Formula & Symmetry & Case & experiment & Functional & Remark & Result \\
\hline
PtFe & Pm-3m, no. 221 & - & PtFe (P4/mmm): bulk modulus 208.1 GPa (293 K, electromagnetic acoustic resonance) & EAM (force field) & not the ground state & bulk modulus 246 GPa \\
hcp Ru & P63/mmc & - & bulk modulus 320.8 GPa (300 K) & PET-OMat-S (machine-learned potential) & - & bulk modulus 295 GPa \\
layered LiCoO2 & R-3m & +3% biaxial strain in the (0001) plane & - & HSE06 & - & calculated E$_g$ 4.0 eV \\
Cs$_2$CdPbBr$_6$ & P4/mmm, no. 123 & +1.5% (100) biaxial strain & - & r²SCAN & - & calculated E$_g$ 1.2 eV \\
SrEu3O4 & Pm-3m & - & - & PBE & - & density 7.617 g/cm³; mean nearest-neighbour (NN) spacing 2.549 Å; cell length a 5.097 Å; mean distance d$_{avg}$ of the 6 nearest atoms from the Sr site 2.549 Å \\
AuMn & Pm-3m & - & - & PBEsol & not the ground state & magnetic moment per atom 2.0 μ_B/atom \\
PbSe & - & 2D sheet, under an in-plane biaxial strain of +1.2% & - & PBE & - & valence band maximum below the vacuum level 4.6 eV \\
Pb$_2$SnHf$_3$O$_9$ & P4/mmm, no. 123 & - & - & PBE & - & hole effective mass (harmonic mean over directions) 0.466 m0 \\
Sn$_2$Pt$_2$S$_7$Se & Cm, no. 8 & -1.5% [100] uniaxial strain & - & optB88-vdW & - & electron effective mass m* 0.49 m0 \\
RuFe$_2$Pd & P4/mmm, no. 123 & - & - & MACE-MPA-0 (machine-learned potential) & not the ground state & frequency of the lowest Γ-point optical mode (negative values denote imaginary frequencies) 112.1 cm-1 \\
Cd$_6$S$_3$Se$_2$Te & Cm, no. 8 & -1.5% [001] uniaxial strain & - & PET-OMat-S (machine-learned potential) & - & V/N 29 Å^3/atom \\
Ga$_3$PAsSb & P3m1, no. 156 & - & - & LDA & - & V/N 23 Å^3/atom \\
Pd & Fm-3m & - & bulk modulus 189 GPa (fcc) & PBE & - & bulk modulus 168 GPa \\
ZrPtS$_2$Se$_2$ & - & 2D sheet, uniaxially strained in-plane by +1.5%, normal to a shortest lattice vector & - & PBE & - & calculated minimum direct band gap 0.850 eV \\
Sr$_2$RuTaO$_6$ & P4/mmm, no. 123 & - & - & MACE-MPA-0 (machine-learned potential) & - & elastic constant C$_{44}$ 56.60 GPa; Voigt-Reuss-Hill Poisson ratio ν$_{VRH}$ 0.318; longitudinal acoustic velocity (polycrystalline average) 5.977 km/s; polycrystalline transverse sound velocity 3.086 km/s; θ$_D$ from elastic constants 434.3 K \\
Fe$_2$CoNi & P-6m2, no. 187 & - & - & PBE & - & DOS within ~0.2 eV of E$_F$ 1.397 states/eV per atom; mean Fermi velocity ⟨v$_F$⟩ 2.207 10⁵ m/s; spin polarisation near the Fermi level -9.06 %; largest single-site spin moment (m$_{max}$) 2.094 μB \\